DFT results

Compound & Space group & Case & Theory & Remark & Result & experiment \\
\hline
rhombohedral ZnGa$_4$As$_4$S & No. 160 & - & DFT-r2SCAN & - & bulk modulus 73 GPa & - \\
trigonal GeSiB$_{38}$As$_{38}$ & No. 143 & (01-11) facet & DFT-r2SCAN & may be polar & surface energy 1.73 J/m2 & - \\
ZrTe2Se & P21/m & (102) surface & r2SCAN+D4 & - & surface energy 0.22 J/m2 & - \\
monoclinic Cu$_2$GaAlSe$_4$ & No. 7 & - & DFT-r2SCAN & - & magnetic moment 0.00 μB/atom & - \\
Tl2Sb2O(AsO4)2 & P21/c & (012) surface & DFT-r2SCAN & - & surface energy 0.19 J/m2 & - \\
LaNiGa2 & C2/m & - & DFT-r2SCAN & - & volume 19.8 Å³/atom & - \\
tetragonal YNiZnSi$_2$ & No. 119 & (112) facet, spin-restricted & DFT-r2SCAN & - & work function 4.42 eV & - \\
C54-TiSi$_2$ & - & spin-orbit: if heavy & phonons alone in r2SCAN, at 300 K & - & phonon-limited resistivity at 300 K 11.13 μΩ cm; mean free path of electrons at 300 K in r2SCAN, with any correction for spin-orbit coupling 12.2 nm & resistivity 16.1 μΩ cm \\
hexagonal NaSm$_3$SiS$_7$ & No. 173 & carriers: holes, per-atom: 0.1 & DFT-r2SCAN & - & superconducting temperature with 0.1 holes per atom in r2SCAN 1.3 K; superconducting temperature by anisotropic theory with 0.1 holes per atom in r2SCAN 1.4 K; electron-phonon coupling λ with 0.1 holes per atom in r2SCAN 0.46; logarithmic mean energy of the phonons that couple with 0.1 holes per atom in r2SCAN 15.3 meV & - \\
tetragonal YAuGa$_6$ & No. 123 & - & DFT-r2SCAN & - & volume 19.1 Å³/atom & - \\
alpha-BiB$_3$O$_6$ & - & - & DFT-HSE06 & - & formation energy -2.21 eV/atom & - \\
triclinic Tl$_2$HgS$_2$ & No. 2 & - & r2SCAN+rVV10 & - & bulk modulus 24 GPa & - \\
beta-ThSi$_2$ & - & (11-20) facet & DFT-r2SCAN & - & work function 3.71 eV & - \\
cubic Rb$_2$WO$_3$(TeO$_3$) & No. 215 & (111) facet & DFT-r2SCAN & may be polar & surface energy 0.62 J/m2 & - \\
O'3-NaNiO$_2$ & - & - & r2SCAN+U & - & largest atomic moment 0.99 μB; magnetisation 0.00 T; lead of parallel spins over the best other order -4 meV per magnetic atom & ordered moment 1 μB (monoclinic Jahn-Teller distorted layered structure, powder, for Ni, neutron diffraction) \\
monoclinic Li$_3$Mn$_5$Ni$_5$Ge$_5$ & No. 5 & - & DFT-r2SCAN & - & density 6.76 g/cm³; energy above competing phases 13 meV/atom; cohesive energy 3.87 eV/atom; states at Fermi level 0.33 per eV per atom & - \\
trigonal ZnGe$_2$Cl$_6$ & No. 162 & - & Meep, on r2SCAN with the gap of HSE06 & - & wire-grid extinction ratio at 193 nm 46.1 dB; wire-grid transmittance at 193 nm 27 % & - \\
Ba4Mg2B3C9O15N9 & P1 & - & DFT-HSE06 & - & electronic permittivity 3.07; lowest optical vibration at Γ 68 cm⁻¹; highest vibration at Γ, with the longitudinal shift 1629 cm⁻¹ & - \\
K2CuInSb2 & Ibam & - & r2SCAN+rVV10 & - & formation energy -0.37 eV/atom & - \\
monoclinic KAsS$_2$ & No. 15 & - & the static χ⁽²⁾, static, by perturbation theory & - & largest static d for like polarisations 0.00 pm/V; powder-averaged static d 0.00 pm/V & - \\
Li2Cu5S5 & R-3m & (0001) surface & DFT-r2SCAN & - & work function 5.55 eV & - \\
Mg3As2 & Fdd2 & carriers: both & DFT-HSE06 & - & electron mass in HSE06, in the lightest direction 0.30 mₑ; electron mass in HSE06, in the heaviest direction 0.90 mₑ; assured density-of-states mass of the electrons in HSE06 0.45 mₑ; complexity factor of the electrons in HSE06 1.1; assured complexity factor of the electrons in HSE06 1.1; least vertical distance from the electrons' band to the next, near its edge, in HSE06 0.23 eV & - \\
rock-salt MgO & - & temperature: 300 & Boltzmann equation in r2SCAN+rVV10 & - & mean lattice thermal conductivity at 300 K by the Boltzmann equation in r2SCAN 62.54 W/(m K); lattice thermal conductivity in r2SCAN with dispersion forces at 300 K in the worst direction 62.5 W/(m K); ratio of the best direction's lattice thermal conductivity to the worst's at 300 K by the Boltzmann equation in r2SCAN 1.00; mean width of the phonons, as a share of their frequency, at 300 K by the Boltzmann equation in r2SCAN 0.66 %; share of the lattice thermal conductivity that is tunnelling between modes at 300 K by the Boltzmann equation in r2SCAN 0.35 % & thermal conductivity 36 W/(m K) (approximate value) \\
monoclinic SnAs & No. 12 & - & r2SCAN+rVV10 & - & density 5.76 g/cm³; energy above competing phases 11 meV/atom; cohesive energy 3.35 eV/atom & - \\
tetragonal Cd$_3$Be$_{11}$Te$_{14}$ & No. 115 & - & r2SCAN+rVV10 & - & density 5.30 g/cm³; energy above competing phases 35 meV/atom; cohesive energy 3.35 eV/atom & - \\
orthorhombic NaCaPbInSe$_4$ & No. 74 & (001) facet & DFT-r2SCAN & - & surface energy 0.33 J/m2 & - \\
AcCdPO & R-3m & - & DFT-r2SCAN & - & formation energy -1.90 eV/atom & - \\
monoclinic PbAs$_2$Te$_4$ & No. 12 & - & r2SCAN+rVV10 & - & formation energy -0.11 eV/atom & - \\
ScGa3S6 & P31 & - & DFT-r2SCAN & - & formation energy -1.09 eV/atom & - \\
monoclinic TiNbO$_3$N & No. 12 & - & r2SCAN+U & - & static dielectric constant 43.0 & - \\
Mg3MoO6 & R-3 & - & DFT-r2SCAN & - & density 4.07 g/cm³; energy above competing phases 61 meV/atom; cohesive energy 5.40 eV/atom & - \\
orthorhombic MgSb$_2$O & No. 53 & - & DFT-r2SCAN & - & width of the hyperbolic range of photon energy 0.00 eV; chroma C* 3; lightness L* 92; redness a* -3; yellowness b* 1; least plasma energy over polarisations 0.03 eV & - \\